DFT results

- NaRhSe2 in P-3m1: PET-OMat-S (machine-learned potential) (remark: without LO-TO splitting) highest optical phonon frequency at Γ 230 cm⁻¹
- Na2CdZnF6 in Fm-3m: DFT-PBEsol (remark: without LO-TO splitting) highest optical phonon frequency at Γ 545 cm⁻¹
- AuBiS₂ in R3̄m, (0001) biaxial strain, ε = +0.75%: WC (remark: without LO-TO splitting) highest optical phonon frequency at Γ 389 cm⁻¹
- Ba₃SiO in Imma, at 4.5 gigapascals: DFT-PBEsol (remark: without LO-TO splitting) highest optical phonon frequency at Γ 356 cm⁻¹
- In₄Al₂PSb₅ in P3m1: PET-OMAD-S (machine-learned potential) (remark: without LO-TO splitting) highest optical phonon frequency at Γ 320 cm⁻¹
- BaLaAuGa in F4̄3m: DFT-r2SCAN (remark: without LO-TO splitting) highest optical phonon frequency at Γ 112 cm⁻¹
- Al₂Te₅ in Cmc2₁, (001) biaxial strain, ε = +1%: PET-OMAD-S+D3(BJ) (machine-learned potential) (remark: without LO-TO splitting) highest optical phonon frequency at Γ 372 cm⁻¹
- beta-ZrSi in Cmcm: DFT-r2SCAN (remark: without LO-TO splitting) highest optical phonon frequency at Γ 400 cm⁻¹
- Na₃VH₆ in R3̄: DFT-HSE06 (remark: doubtful: the run may have ended in a false, metastable or unconverged electronic or spin state; without LO-TO splitting) highest optical phonon frequency at Γ 1653 cm⁻¹
- HfZrO₄ in Cmmm, at 6 gigapascals: DFT-PBEsol (remark: without LO-TO splitting) highest optical phonon frequency at Γ 815 cm⁻¹
- B₇NAs₆ in R3: DFT-PBEsol (remark: without LO-TO splitting) highest optical phonon frequency at Γ 811 cm⁻¹
- Na₂CuAsTe₄ in I4̄2m: DFT-PBEsol (remark: without LO-TO splitting) highest optical phonon frequency at Γ 202 cm⁻¹
- CdS in P6₃mc: DFT-r2SCAN (remark: without LO-TO splitting) highest optical phonon frequency at Γ 296 cm⁻¹ [experiment: CdS (F-43m): highest zone-centre phonon = 246 cm⁻¹ (film, 4.1 nm, 100 K, in situ resonant Raman)]
- CsLi₂As in R3̄m: MACE-MPA-0 (machine-learned potential) (remark: without LO-TO splitting) highest optical phonon frequency at Γ 414 cm⁻¹
- BaMg₂AgZn in I4mm: DFT-PBEsol (remark: without LO-TO splitting) highest optical phonon frequency at Γ 224 cm⁻¹
- NaAgF₂ in P2₁/m: DFT-PBEsol (remark: without LO-TO splitting) highest optical phonon frequency at Γ 297 cm⁻¹